## cesium lithium sulfate (Pnma)
HSE06+D3 results
calculated lowest direct bandgap: 7.30 eV

## KInS2 (C2/c)
optB88-vdW results
calculated lowest direct bandgap: 2.00 eV

## cotunnite-type SrH2 (Pnma)
PBE+D3 results
calculated lowest direct bandgap: 3.86 eV

## Pb4V2O4(Se2O5)(SeO3)4 (Fdd2)
MS2 results
calculated lowest direct bandgap: 2.57 eV

## RbCuZrS3 (Cmcm), on the r2SCAN structure
CAM-B3LYP results
calculated lowest direct bandgap: 4.17 eV
measured: band gap = 1.44 eV (diffuse reflectance)

## pyrite-type manganese diselenide (Pa-3)
HSE06+D3 results
remark: D3 may have made this false
calculated lowest direct bandgap: 1.80 eV

## monoclinic lithium zirconate (C2/c)
rev-vdW-DF2 results
calculated lowest direct bandgap: 3.92 eV
measured: smallest direct gap = 5.5 eV (powder, UV-vis diffuse reflectance)

## scheelite SrWO4 (I41/a)
r2SCANh results
calculated lowest direct bandgap: 5.90 eV

## cesium tin iodide (Pnma), on the r2SCAN+rVV10 structure
G0W0 from HSE06 results
remark: it relaxed far from the starting structure
calculated lowest direct bandgap: 1.62 eV

## La3LuSe6 (Pnnm), on the r2SCAN+rVV10 structure
r2SCANh results
calculated lowest direct bandgap: 1.17 eV
measured: band gap = 1.26 eV (powder, diffuse reflectance)

## monoclinic silver orthovanadate
r2SCANh results
calculated lowest direct bandgap: 2.28 eV

## lawrencite (FeCl2) (R-3m)
HSEsol results
calculated lowest direct bandgap: 3.35 eV

## potassium tantalate (Pm-3m)
r2SCAN+D3 results
calculated lowest direct bandgap: 3.28 eV
measured: smallest direct gap = 4.35 eV (single crystal, spectroscopic ellipsometry)

## antifluorite magnesium germanide (Fm-3m)
r2SCAN0 results
calculated lowest direct bandgap: 2.68 eV
measured: smallest direct gap = 1.64 eV (antifluorite, E0 transition at k = 0, tentative assignment, electroreflectance)

## perovskite samarium scandate, on the r2SCAN structure
DFT-HSE06 results
remark: 4f levels left out
calculated lowest direct bandgap: 6.23 eV
measured: SmScO3 (Pnma): band gap = 5.55 eV (film, ellipsometry)

## zinc-blende gallium arsenide, on the r2SCAN structure
DD-RSH-CAM with spin-orbit coupling results
calculated lowest direct bandgap: 1.42 eV
measured: band gap = 1.42 eV (zincblende, 298 K)